Al3CaFe2 (space group Cmcm, no. 63), neutral vacant Al site (7-fold site), 24-atom supercell, referenced to the pure elements by PBEsol -> E_f 2.76 eV
Sb2Zn(001) surface (space group P2_1/c, no. 14), 4.3 Å thick layer by HSE06 -> calculated direct gap Eg,dir 0.817 eV
Al2EuGe2 (space group P-3m1, no. 164) by PBEsol -> net spin moment 1.37 Bohr magnetons per atom [experimental value: saturation moment per atom 1.4 μB (trigonal CaAl2Si2-type, single crystal, 2 K, isothermal magnetization)]
scheelite-type strontium chromate(001) surface, 12.3 Å thick layer by HSE06 -> mean nearest-neighbour distance 1.783 Å, vertical distance between the film's topmost and bottommost nuclei 11.12 Å, minimum distance between any two atoms 1.613 Å